With PET-OMat-S (machine-learned potential), we obtain for LaCoCuSi2 [P4/nmm] a mean atomic volume of 16.6 A^3/atom.

Calculations on LaTaFeSn$_{2}$ [Cmme, no. 67] (superlattice period 1 + 1) with r2SCAN yield a mean atomic volume of 23.3 A^3/atom.

With MACE-MPA-0 (machine-learned potential), we obtain for Sc$_{4}$IrNi$_{2}$Zn [R$\bar{3}$m, no. 166] a mean atomic volume of 16.9 A^3/atom.

Calculations on BaPdRuSiGe [C222, no. 21] (superlattice period 1 + 1) with PET-OMAD-S (machine-learned potential) yield a mean atomic volume of 20.4 A^3/atom.

Calculations on Zn$_{2}$VSe$_{4}$ [I$\bar{4}$, no. 82] with optB88-vdW yield a mean atomic volume of 23.8 A^3/atom.

With PBEsol, we obtain for PtSiGe [P4/mmm, no. 123] (superlattice period 2 + 2) a mean atomic volume of 17.0 A^3/atom.

Calculations on K$_{2}$Ga$_{2}$O$_{2}$TeS [Pmm2, no. 25] (superlattice period 3 + 3) with SevenNet-0 (machine-learned potential) yield a mean atomic volume of 23.6 A^3/atom.

Calculations on Fe$_{2}$CoNi$_{4}$W [P4/mmm, no. 123] (superlattice period 2 + 2) with GAM yield a mean atomic volume of 11.7 A^3/atom.

With PBEsol, we obtain for Ni$_{3}$Cu [Imm2, no. 44] a mean atomic volume of 10.6 A^3/atom.

With PBEsol, we obtain for TaPdPtNi [P4/mmm, no. 123] (superlattice period 2 + 2) a mean atomic volume of 14.1 A^3/atom.

Calculations on TiNbAl$_{2}$ [P4/mmm, no. 123] (superlattice period 1 + 1) with r2SCAN+SOC yield a mean atomic volume of 16.4 A^3/atom.

With PBEsol, we obtain for Sn$_{3}$Ge$_{3}$S$_{2}$Se$_{2}$Te$_{2}$ [Pmn2$_{1}$, no. 31] (superlattice period 2 + 2) a mean atomic volume of 24.9 A^3/atom.

With PBEsol, we obtain for ordered Zn$_{0.5}$Cd$_{0.5}$S [P4/mmm, no. 123] (superlattice period 1 + 1) a mean atomic volume of 18.0 A^3/atom.

Calculations on ordered K$_{0.5}$Na$_{0.5}$NbO$_{3}$ [P4mm, no. 99] (superlattice period 1 + 1) with r2SCAN yield a mean atomic volume of 12.7 A^3/atom.

Calculations on Y$_{4}$Zn$_{2}$MgAl [P4/mmm, no. 123] (superlattice period 2 + 2) with PBEsol yield a mean atomic volume of 23.2 A^3/atom.

Calculations on CuAgAs2S2 [Pmc21] (1 + 1 superlattice) with PET-OMAD-S (machine-learned potential) yield a mean atomic volume of 20.8 A^3/atom.

With PBEsol, we obtain for TiW$_{2}$Mn [P4/nmm, no. 129] a mean atomic volume of 14.3 A^3/atom.

Calculations on MoPdPt [Cmme, no. 67] (superlattice period 2 + 2) with PBEsol yield a mean atomic volume of 14.8 A^3/atom.

With r2SCAN, we obtain for BaAg$_{2}$SbAs [P4/mmm, no. 123] (superlattice period 2 + 2) a mean atomic volume of 25.7 A^3/atom.

With PET-MAD-S 1.6 (machine-learned potential), we obtain for cubic SrF2 [Fm-3m] a mean atomic volume of 16.2 A^3/atom. In the lab, SrF2 (Fm-3m) shows a volume of 16.26 Å³/atom (diffraction).

Calculations on cesium manganese tribromide (CsMnBr$_{3}$) [P6$_{3}$/mmc, no. 194] with PET-OMat-S (machine-learned potential) (remark: not the ground state) yield a mean atomic volume of 35.1 A^3/atom. As measured, it has a volume of 32.76 Å³/atom (diffraction).

With r2SCAN, we obtain for Ta$_{3}$Sb [Pm$\bar{3}$n, no. 223] a mean atomic volume of 18.3 A^3/atom. Experiment gives it a volume of 18.24 Å³/atom (diffraction).

With r2SCAN, we obtain for LaAgPb [P6$_{3}$mc, no. 186] a mean atomic volume of 27.6 A^3/atom.

With optPBE-vdW, we obtain for MnNiSe$_{2}$ [P$\bar{4}$m2, no. 115] a mean atomic volume of 19.5 A^3/atom.